trigonal TiSi2C3 (P3m1) / HSE06 / calculated lowest direct band-gap energy E_dir 2.016 eV
orthorhombic In3GaP4 (Amm2), cell parameters taken from In3GaAs4 / HSE06 / calculated lowest direct band-gap energy E_dir 0.836 eV; vs expt.: In0.75Ga0.25P (P63mc): band gap = 1.6 eV (nanostructure, 10 K, photoluminescence assigned to band-to-band emission)
orthorhombic Sr2GeO4 (Ama2), (010) biaxial strain, ε = -1% / r2SCAN0 / calculated lowest direct band-gap energy E_dir 6.024 eV
Al4P2AsSb (Pmm2) / PBE0-1/3 / calculated lowest direct band-gap energy E_dir 2.474 eV
rhombohedral SrIn2P2 (R-3m) / HSE06 / calculated lowest direct band-gap energy E_dir 0.852 eV
β-Ge3N4 (P63/m), (10-10) biaxial strain, ε = -3% / M05-2X / calculated lowest direct band-gap energy E_dir 7.312 eV
orthorhombic LiC2N3 (Cmcm) / HSE06+D3 / calculated lowest direct band-gap energy E_dir 5.635 eV
zinc-blende SiGe, ε_[001] = +1.2%, uniaxial / HSE06 / calculated lowest direct band-gap energy E_dir 2.389 eV / energy relative to the unstrained structure 1.177 meV atom⁻¹ / applied uniaxial stress (σ > 0 for tension) 1.480 GPa
orthorhombic Tl3NbO4 (Imm2), at 4 GPa / HSE06 / calculated lowest direct band-gap energy E_dir 3.362 eV
cubic KBaLaWO6 (F-43m) / LMBJ / calculated lowest direct band-gap energy E_dir 3.909 eV
rhombohedral CdZn4Se5 (R3m) / PBEsol / calculated lowest direct band-gap energy E_dir 0.811 eV; vs expt.: Cd0.2Zn0.8Se (alloy, zincblende, F-43m): band gap = 2.37 eV (film, 300 K, spectroscopic ellipsometry)
ScY2AlN4 (R-3m) / OFR2 / calculated lowest direct band-gap energy E_dir 1.427 eV
cubic HfAuAl (F-43m) / HSE12s / calculated lowest direct band-gap energy E_dir 1.018 eV
trigonal LiInS2 (P3m1) / r2SCAN0 / calculated lowest direct band-gap energy E_dir 4.555 eV; vs expt.: LiInS2 (orthorhombic, Pna21): band gap = 3.57 eV (direct)
tetragonal Li2MgCdP2 (P-4m2) / r2SCAN / calculated lowest direct band-gap energy E_dir 1.953 eV
rhombohedral Cd4ZnSTe4 (R3m), -1.5% equibiaxial strain in (11-20), other strain components zero / HSE06 / calculated lowest direct band-gap energy E_dir 1.203 eV / energy relative to the unstrained structure 4.700 meV atom⁻¹ / mean biaxial stress (tension positive) -1.618 GPa
rhombohedral LiAgPb2I6 (R3), at 6 GPa / DSH / calculated lowest direct band-gap energy E_dir 3.600 eV
monoclinic B2Cl3I3 (Pm) / LDA / calculated lowest direct band-gap energy E_dir 2.829 eV
Li2CdSnBr6 (R3) / GW (G0W0@r2SCAN) / calculated lowest direct band-gap energy E_dir 4.225 eV
rhombohedral Mg3Zn4Se7 (R3m) / HSE06 / calculated lowest direct band-gap energy E_dir 2.560 eV / directional harmonic mean hole mass ⟨1/mh*⟩⁻¹ 0.460 m₀
Au2CdSiSeTe3 (Cm) / HSE06 / calculated lowest direct band-gap energy E_dir 0.512 eV / directional harmonic mean hole mass ⟨1/mh*⟩⁻¹ 0.159 m₀
cubic NaCaSb (F-43m), cell parameters taken from NaCaAs / r2SCAN / calculated lowest direct band-gap energy E_dir 2.097 eV
trigonal MgZrTeO6 (P312), (11-20) biaxial strain, ε = +1% / HSE06 / calculated lowest direct band-gap energy E_dir 4.364 eV / energy relative to the unstrained structure 1.307 meV atom⁻¹ / mean biaxial stress (tension positive) 1.685 GPa
wurtzite CdS (P63mc), ε_[1-100] = +1%, uniaxial / EV93 / calculated lowest direct band-gap energy E_dir 1.859 eV; vs expt.: unstrained CdS (P63mc): band gap = 2.4 eV (bulk)